First-principles data

GGA-PBE run on VSe2 (vanadium diselenide) (Pnnm, no. 58) finished: V/N = 19.5 Å³/atom
GGA-PBE run on Zn2SSe (Cm, no. 8) finished: V/N = 21.9 Å³/atom
SevenNet-0 (machine-learned potential) run on Co3Ir (Pmm2, no. 25) finished: V/N = 11.7 Å³/atom
PET-MAD-S 1.6 (machine-learned potential) run on B4 zinc oxide, uniaxial strain ε = +1% along [11-20] finished: V/N = 11.8 Å³/atom [experiment: unstrained ZnO (P63mc): volume 11.90 Å³/atom (293 K, diffraction)]
PET-OMat-S (machine-learned potential) run on CaTi4S8 (R-3m, no. 166), uniaxial strain ε = +2% along [11-20] finished: V/N = 21.5 Å³/atom
GGA-PBEsol run on TaMoCo4 (F-43m) finished: V/N = 12.0 Å³/atom
PBE+U run on GdY4Zn5 (P4/mmm, no. 123) finished: V/N = 23.1 Å³/atom
GFN1-xTB (tight binding) run on Ge2Si (P-3m1, no. 164) finished: V/N = 23.6 Å³/atom
GGA-PBE run on MnCuZn2 (P4/mmm) finished: V/N = 13.3 Å³/atom
SevenNet-l3i5 (machine-learned potential) run on TiCd2 (P6_3/mmc, no. 194) finished: V/N = 21.1 Å³/atom
GGA-PBEsol run on Ag3Cd (P63/mmc), +2% uniaxial strain along [11-20] finished: V/N = 17.4 Å³/atom
GFN1-xTB (tight binding) run on TiMoS2Se2 (P3m1, no. 156) (remark: doubtful: it relaxed to a cell whose proportions differ from the given one's by over 8%) finished: V/N = 18.6 Å³/atom